Experimentally, AlN (2H, P63mc) has a band gap of 6.2 eV (direct). HSE06@PBE predicts that AlN [#187] has a theoretical band gap of 3.00 eV.

LDA predicts that the (010) surface of TlGaAlP3 [Imm2] (4.0 Å film) has an ionization potential of 5.41 eV.

PBE predicts that the (101) SrCo2As2 surface [#139] (film thickness 3.8 Å) has a highest spin moment of any atom of 0.902 μ_B.

r2SCAN gives a sheet of MgAl2H8 an EA of 2.83 eV.

PBE+rVV10L gives a 2D slab of Ga2SeS [#160] (1L) (remark: doubtful) an ionization potential of 6.21 eV.

PBE predicts that the (001) LiCoAs surface [#129] (film thickness 18.2 Å) has a density of electronic states g(E) within roughly 0.2 eV on either side of the Fermi level of 0.732 states/eV per atom.

LDA predicts that Hg3Zn5S8 [Pm] has an average volume per atom of 20.8 Å^3/atom.

Experiment gives NbO2 (I41/a) a volume of 11.59 Å³/atom (diffraction). MACE-MPA-0 (machine-learned potential) predicts that NbO2 [#12] has an average volume per atom of 14.0 Å^3/atom.

PBEsol gives a Te atom occupying a Sb lattice site in Al4As3Sb [#25] (1/4 substitution) a substitution energy E_sub of 0.31 eV.

PBEsol predicts that a neutral Sr-on-Sn antisite in SrSnO3 [Imma] (30-atom cell, from the pure elements) has an E_form of 3.40 eV.

r2SCAN predicts that a 2D slab of Zr2PtSe2S4 has an ionization potential of 6.37 eV.

When NbN (phase not stated) is measured, the work function is 3.92 eV. LDA predicts that the (10-10) δ′-NbN surface (film thickness 7.6 Å) has a work function φ of 3.90 eV.

When HFeO2 (α (goethite), Pnma) is measured, the ordered moment is 4 μB (for Fe). PBEsol gives HFeO2 [#31] a density of electronic states g(E) within roughly 0.4 eV on either side of the Fermi level of 0.492 states/eV per atom, a spin polarization ratio near the Fermi energy of -85.74 % and a highest spin moment of any atom of 0.831 μ_B.

PBEsol predicts that the (010) Si2GeN4 surface [#11] (film thickness 5.9 Å) has an EA of 4.55 eV.

PBE gives the (010) surface of WMo [Cmmm] (6.7 Å film) a density of electronic states g(E) within roughly 0.2 eV on either side of the Fermi level of 0.909 states/eV per atom.

rVV10 predicts that a 2D slab of MoPtS3Se [#6] (3L) has a highest spin moment of any atom of 0.000 μ_B.

PBE predicts that Ga substituting for Hg in HgAlInS2Se2 [C2] (1 in 5) has a lattice parameter a of 7.995 Å, a cell length b of 11.44 Å, a unit-cell edge length c of 5.682 Å, a mean distance between the dopant and its 4 nearest neighbours of 2.435 Å and a change in average atomic volume of -0.105 %.

PBE gives the (10-10) surface of HgZnSe2 [P63mc] (11.0 Å film) an EA of 4.78 eV.

PBE gives a P atom occupying a Se lattice site in Cu3SSe2 [#63] (1/12 substitution) a substitution energy E_sub of 0.32 eV.

LDA predicts that neutral Si on the Sn site in Si4Ge3Sn [#156] (32-atom supercell, referenced to the pure elements) (remark: doubtful: it includes the strain energy of another functional's geometry) has an E_form of -0.21 eV.

optB88-vdW predicts that a 2D slab of 1T-HfSe2 [#164] (1L) has an ionization potential of 5.86 eV.

PBE0 predicts that Al6Sb2PAs3 [#8] (remark: doubtful: it includes the strain energy of another functional's geometry) has a ΔE_mix vs. R3m Al2PAs and R3m Al2SbAs of 0.582 meV/atom.

PBEsol predicts that Fe4AlGeO8 [#216] has a highest spin moment of any atom of 3.693 μ_B and a ΔE_mix vs. Fd-3m Fe2AlO4 and Fd-3m Fe2GeO4 of -9.492 meV/atom.

In experiments on ZrC (Fm-3m), the work function is 3.8 eV. RPBE gives the (001) surface of rock-salt ZrC [Fm-3m] (9.4 Å film) a work function φ of 3.74 eV.